Computed values

F₆NiPt [R-3], -1.5% biaxial strain in the (0001) plane by DFT (LDA) => out-of-plane strain ε⊥ for the (0001) orientation 1.489 %
monoclinic TiO [C2/m] by SCAN => cell volume per atom 10.7 A^3/atom [observed: volume 10.80 Å³/atom (diffraction)]